B1 NZr, -1.5% strain applied along the [111] axis; PET-OMAD-S (machine-learned potential); E_strain: 2.217 meV/atom; uniaxial stress (tension positive): -3.932 GPa
tetragonal Ga4Ti2Y (I4/mmm, tetragonal); HSE06 (remark: doubtful: the average over energy may be far from the value at the Fermi level itself, and can even change the other way); density of states N(E) averaged over approximately EF ± 0.2 eV: 0.485 states/eV per atom
tetragonal Au3Cu (P4/mmm, tetragonal); EAM (force field); atomic volume: 15.7 Å³/atom [measured: Au3Cu (Pm-3m): volume = 15.58 Å³/atom (diffraction)]
TiTaRe2 (Pmmm); PBEsol; ν (Hill average): 0.315; longitudinal wave speed cL in a polycrystal: 5.125 km s⁻¹; aggregate shear-wave velocity VS: 2.662 km s⁻¹; θD from the mean sound velocity: 357.1 K
InAlP2 (Pmn21); r²SCAN; mass density: 3.683 g/cm³; mean distance to the closest neighbouring atom: 2.409 Å; unit cell dimension a: 4.011 Å; unit cell dimension b: 6.966 Å; lattice parameter c: 6.576 Å
tetragonal CdS4Sc2 (P-42m, tetragonal); r²SCAN; softest optical mode frequency at q = 0 (negative if unstable): 70.42 cm^-1; mean high-frequency relative permittivity: 4.896; isotropically averaged refractive index n(λ → ∞): 2.213; birefringence n∥ − n⊥ relative to the optic axis: -0.063
monoclinic ordered AgAlSe1.5Te0.5 (C2, monoclinic), biaxially strained by -2% in the (001) plane; PET-OMAD-S (machine-learned potential); E_strain: 4.297 meV/atom; average in-plane stress (tensile positive): -1.320 GPa
tetragonal AgCaNaS4Sn (I-4, tetragonal); DD-r2SCANH+SOC; calculated min. direct gap: 3.435 eV
cubic MoNbRhTa (F-43m, cubic); PBEsol; elastic stiffness constant C44: 91.09 GPa; orientationally averaged unscreened plasma frequency: 5.332 eV; direction-averaged resistivity scaling figure of merit (ρ0λ): 7.821 10⁻¹⁶ Ω m²; ν (Hill average): 0.333; longitudinal wave speed cL in a polycrystal: 5.457 km s⁻¹; aggregate shear-wave velocity VS: 2.730 km s⁻¹
rhombohedral In2Lu2N7Sc3 (R3m, rhombohedral); r2SCAN+D3(BJ)+SOC; reciprocal of the direction-averaged inverse hole effective mass: 0.441 m_0
HgZn4STe4 (R3m), -0.5% uniaxial strain along [1-100]; Stillinger-Weber (force field) (remark: without LO-TO splitting); highest Γ-point phonon frequency: 396 cm^-1
monoclinic As4MoTa3 (C2, monoclinic); PBEsol; ΔHf: -0.51 eV/atom
rhombohedral BeK4P2 (R-3m, rhombohedral); LDA; ΔHf: -0.41 eV/atom
Hf3AgGa2 (P4/mmm); PBEsol; elastic stiffness constant C33: 193.2 GPa; elastic stiffness constant C44: 87.67 GPa; ν (Hill average): 0.303; longitudinal wave speed cL in a polycrystal: 4.054 km s⁻¹; aggregate shear-wave velocity VS: 2.154 km s⁻¹; θD from the mean sound velocity: 273.7 K
NaAgAl2S4 (I-4), -2% biaxial strain in the (001) plane; HISS; calculated band gap: 4.28 eV
3R graphite (C), biaxially strained by -3.6% in the (0001) plane; LDA; E_strain: 100.5 meV/atom; average in-plane stress (tensile positive): -56.67 GPa
ScIrCoIn (F-43m); OFR2; ΔHf: -0.48 eV/atom
rhombohedral B3Nb (R-3m, rhombohedral); MACE-MPA-0 (machine-learned potential); atomic volume: 9.9 Å³/atom
rhombohedral AgCl6Na2Rh (R3, rhombohedral); PET-OMat-S+D3(BJ) (machine-learned potential) (remark: doubtful: it relaxed to a cell whose proportions differ from the given one's by over 8%); incompressibility: 23 GPa
tetragonal AlSeZr (P4/nmm, tetragonal); PBEsol; softest optical mode frequency at q = 0 (negative if unstable): 95.35 cm^-1
trigonal C2N3Ta4V (P3m1, trigonal); PBEsol+DMFT; highest long-lived on-site d-electron moment in the paramagnetic (PM) phase: 0.226 μ_B; instantaneous d-shell moment (maximum over sites): 1.730 μ_B; quasiparticle mass enhancement factor m*/mb: 1.100
monoclinic Au2BiGe2Sb (Pm, monoclinic), +1% strain applied along the [001] axis; HSEsol (remark: doubtful: it relaxed to a cell whose proportions differ from the given one's by over 8%); calculated band gap: 0.00 eV
Al5PAsSb3 (Imm2), at 2 GPa; PBEsol (remark: without LO-TO splitting); highest Γ-point phonon frequency: 396 cm^-1
zinc-blende CdTe (F-43m); MS2; atomic volume: 34.2 Å³/atom [measured: volume = 34.01 Å³/atom (diffraction)]
monoclinic ordered Ca2Pd2Mg0.5Zn0.5 (C2/m, monoclinic); PET-OMat-S (machine-learned potential); ΔHf: -0.68 eV/atom
AgTlS (P4/nmm); vdW-DF2; incompressibility: 27 GPa
rhombohedral ordered Hf0.5Zr0.5RhAs (R3m, rhombohedral); PBEsol; reciprocal of the direction-averaged inverse hole effective mass: 0.321 m_0; shear modulus (VRH average): 62.37 GPa; modulus of elasticity (Hill average): 166.2 GPa; elastic stiffness constant C11: 255.6 GPa; elastic stiffness constant C12: 124.3 GPa
rhombohedral Au6Nb2Ta (R-3m, rhombohedral), under an applied pressure of 8 GPa; OFR2; density of states N(E) averaged over approximately EF ± 0.2 eV: 0.277 states/eV per atom
orthorhombic ordered Ga0.75Al0.25P0.5As0.5 (Fmm2, orthorhombic), strained +3.6% in shear between [010] and [001]; TM (remark: doubtful: the cell isn't fully relaxed); E_strain: 4.870 meV/atom; shear stress component: 2.229 GPa
orthorhombic N2NbV (Imm2, orthorhombic), -1.2% strain applied along the [001] axis; SevenNet-l3i5 (machine-learned potential); E_strain: 1.124 meV/atom; uniaxial stress (tension positive): -3.000 GPa
Nb5Pb (Cmmm); HSE06; θD from the mean sound velocity: 308.3 K
MoSi2-type AlCr2, +2% strain applied along the [100] axis; BEEF-vdW; density of states N(E) averaged over approximately EF ± 0.2 eV: 0.900 states/eV per atom; average electron speed at the Fermi level: 2.586 10⁵ m/s; E_strain: 3.879 meV/atom; uniaxial stress (tension positive): 5.000 GPa